DFT results

β-magnesium pyrophosphate
functional: PBEsol
bulk modulus K: 126 GPa

trigonal RbAgSiF6 (space group P312)
functional: PET-MAD-S 1.6 (machine-learned potential)
bulk modulus K: 28 GPa

CuGa3Bi2Se2 (space group P-4m2)
functional: HSE06
bulk modulus K: 51 GPa

tetragonal LuGa4N5 (space group I4/m)
functional: PET-OMAD-S+D3(BJ) (machine-learned potential)
bulk modulus K: 223 GPa

tetragonal AgBTe2 (space group I-42d)
functional: PBEsol
bulk modulus K: 68 GPa

rhombohedral NaLi2AsBr6 (space group R-3)
functional: PBEsol
bulk modulus K: 15 GPa

cubic BaY3Pd (space group Pm-3m)
functional: PET-OMat-S (machine-learned potential)
bulk modulus K: 41 GPa

B2Cl3I3 (space group P-6)
functional: LDA
remark: doubtful: it relaxed to a cell whose proportions differ from the given one's by over 8%
bulk modulus K: 8 GPa

tetragonal SrMgCu (space group P4/nmm)
functional: HSE06
bulk modulus K: 28 GPa

Sc2AgCu (space group Cmcm)
functional: PBEsol
bulk modulus K: 94 GPa

cubic HfWGa4 (space group F-43m)
functional: PET-OMat-S (machine-learned potential)
bulk modulus K: 119 GPa

KAsTe2 (space group R3m)
functional: PET-MAD-S 1.6+D3(BJ) (machine-learned potential)
bulk modulus K: 33 GPa

monoclinic AgZn2AlS3O (space group Cm)
functional: PBEsol
bulk modulus K: 82 GPa

tetragonal In2BiAs (space group I-42d)
functional: PBEsol
bulk modulus K: 44 GPa

orthorhombic NbMo (space group Imma)
functional: PET-OMAD-S (machine-learned potential)
bulk modulus K: 201 GPa

trigonal Hg4SnPb3S4 (space group P3m1)
functional: PBEsol
bulk modulus K: 30 GPa

tetragonal HfPdGa2 (space group P4/mmm)
functional: PBEsol
bulk modulus K: 140 GPa

RhPtAl2 (space group P4/mmm)
functional: HSE06
bulk modulus K: 212 GPa

ZrCu2Sn (space group Fm-3m)
functional: PBEsol+SOC
bulk modulus K: 131 GPa

tetragonal NaBeP (space group P4/nmm)
functional: LDA
bulk modulus K: 59 GPa

NbCuAg (space group P63/mmc)
functional: HSE06
bulk modulus K: 155 GPa

rhombohedral barium titanate
functional: PET-OMAD-S (machine-learned potential)
bulk modulus K: 114 GPa
experiment: bulk modulus = 124 GPa (rhombohedral perovskite, 175 K, high-pressure neutron powder diffraction)

cubic MgYCuGa (space group F-43m)
functional: PBEsol
bulk modulus K: 74 GPa

cubic AlRuPdIn (space group F-43m)
functional: HSE06
bulk modulus K: 179 GPa